| crystal | space group | case | method | remark | result | measured |
|---|---|---|---|---|---|---|
| HfTi2SrO6 | R32 | - | AM05 | - | density of states N(E) averaged over approximately EF ± 0.2 eV 0.434 states/eV per atom; spin polarisation near the Fermi level 39.79 %; highest spin magnetic moment among all atomic sites 0.599 Bohr magnetons | - |
| CdAu4La2Ge | R-3m | +1.6% equibiaxial strain in (10-10) | DFT-PBEsol | doubtful: the k-mesh, or the interpolation on it, may be too coarse | density of states N(E) averaged over approximately EF ± 0.2 eV 0.468 states/eV per atom | - |
| FeO | Fm-3m | +1% biaxial strain in the (001) plane | DFT-PBE | - | density of states N(E) averaged over approximately EF ± 0.2 eV 0.644 states/eV per atom; average Fermi velocity 3.145 10⁵ m/s; spin polarisation near the Fermi level -96.18 %; highest spin magnetic moment among all atomic sites 3.578 Bohr magnetons | FeO (Fm-3m): ordered moment 4.03 μB (for Fe, for the composition Fe₀.₉₉O, at 8 K, by neutron diffraction, on a powder) |
| PdBi | Pm-3m | - | DFT-r2SCAN | - | density of states N(E) averaged over approximately EF ± 0.2 eV 0.380 states/eV per atom; average Fermi velocity 10.70 10⁵ m/s; relative total energy (Cmc21 phase taken as zero) 85.15 meV/atom | - |
| CrMoC2 | P63/mmc | - | DFT-PBE | doubtful: the average over energy may be far from the value at the Fermi level itself, and can even change the other way | density of states N(E) averaged over approximately EF ± 0.2 eV 0.317 states/eV per atom | - |
| TiZrSi2 | Cmmm | - | LDA (VWN) | - | density of states N(E) averaged over approximately EF ± 0.2 eV 0.558 states/eV per atom | - |
| L10 PdCo | - | - | DFT-r2SCAN | - | density of states N(E) averaged over approximately EF ± 0.2 eV 0.778 states/eV per atom; average Fermi velocity 4.396 10⁵ m/s; spin polarisation near the Fermi level -67.38 %; highest spin magnetic moment among all atomic sites 2.117 Bohr magnetons | PdCo (alloy, Fm-3m): ordered moment 2 μB (for Co, neutron diffuse scattering) |
| W2MoN3 | I4/mmm | at a pressure of 6 GPa | DFT-r2SCAN | - | density of states N(E) averaged over approximately EF ± 0.2 eV 0.286 states/eV per atom | - |
| TiPt2NiSi4 | Pm | - | SCAN | - | density of states N(E) averaged over approximately EF ± 0.2 eV 0.508 states/eV per atom | - |
| gold dioxide (AuO2) | Cmcm | - | PBE+D3(BJ) | - | density of states N(E) averaged over approximately EF ± 0.2 eV 0.771 states/eV per atom | - |
| InCuAgAu3 | P-6m2 | at a pressure of 2.5 GPa | DFT-PBEsol | - | density of states N(E) averaged over approximately EF ± 0.2 eV 0.282 states/eV per atom | - |
| Mo3WN4 | P-3m1 | under uniaxial strain of -2.25% in the [0001] direction | DFT-r2SCAN | - | density of states N(E) averaged over approximately EF ± 0.2 eV 0.350 states/eV per atom; stress along the uniaxial loading direction (positive for tension) -15.69 GPa | - |
| SnVS4 | - | freestanding sheet | WC | - | density of states N(E) averaged over approximately EF ± 0.2 eV 0.434 states/eV per atom; spin polarisation near the Fermi level 54.15 %; highest spin magnetic moment among all atomic sites 0.683 Bohr magnetons | - |
| GaTi3 | I4/mmm | - | DFT-PBE | - | density of states N(E) averaged over approximately EF ± 0.2 eV 0.914 states/eV per atom; average Fermi velocity 2.517 10⁵ m/s | - |
| La8Te | P-62m | - | DFT-PBE | - | density of states N(E) averaged over approximately EF ± 0.2 eV 1.498 states/eV per atom | - |
| alpha-titanium | - | +1.6% equibiaxial strain in (0001) | revTPSS | - | density of states N(E) averaged over approximately EF ± 0.2 eV 1.019 states/eV per atom; E_strain 4.426 meV/atom; direction-averaged in-plane stress σip (positive for tension) 3.327 GPa | - |
| NiFe | P4/mmm | - | DFT-r2SCAN | - | density of states N(E) averaged over approximately EF ± 0.2 eV 0.958 states/eV per atom; spin polarisation near the Fermi level -72.03 %; highest spin magnetic moment among all atomic sites 2.854 Bohr magnetons | Fe0.5Ni0.5 (alloy, Fm-3m): ordered moment 2.54 μB (single crystal, for Fe, 300 K, disordered, neutron scattering) |
| SnMnAg2S4 | I-42m | - | DFT (LDA) | doubtful | density of states N(E) averaged over approximately EF ± 0.2 eV 0.270 states/eV per atom; spin polarisation near the Fermi level 29.13 % | - |
| T-lanthanum cuprate | I4/mmm | under uniaxial strain of +2% in the [001] direction | DFT-r2SCAN | - | density of states N(E) averaged over approximately EF ± 0.2 eV 0.134 states/eV per atom; E_strain 3.419 meV/atom; stress along the uniaxial loading direction (positive for tension) 4.202 GPa | - |
| tin (Sn) | Fm-3m | - | DFT-PBEsol | - | density of states N(E) averaged over approximately EF ± 0.2 eV 0.531 states/eV per atom; average Fermi velocity 15.07 10⁵ m/s | - |
| PbBaGe2O6 | P4/mmm | - | DFT-PBE | doubtful | density of states N(E) averaged over approximately EF ± 0.2 eV 0.059 states/eV per atom | - |
| FeVC | P3m1 | at a pressure of 8 GPa | DFT-PBEsol | - | density of states N(E) averaged over approximately EF ± 0.2 eV 1.023 states/eV per atom; average Fermi velocity 2.287 10⁵ m/s; spin polarisation near the Fermi level -4.55 %; highest spin magnetic moment among all atomic sites 0.618 Bohr magnetons | - |
| W4Ta3 | R3 | +1.5% shear, axes [1-100] and [11-20] | DFT-PBE | - | density of states N(E) averaged over approximately EF ± 0.2 eV 0.643 states/eV per atom; E_strain 1.118 meV/atom; σ_shear 1.417 GPa | - |
| ZnGeO2 | P4/nmm | - | rVV10 | - | density of states N(E) averaged over approximately EF ± 0.2 eV 0.144 states/eV per atom | - |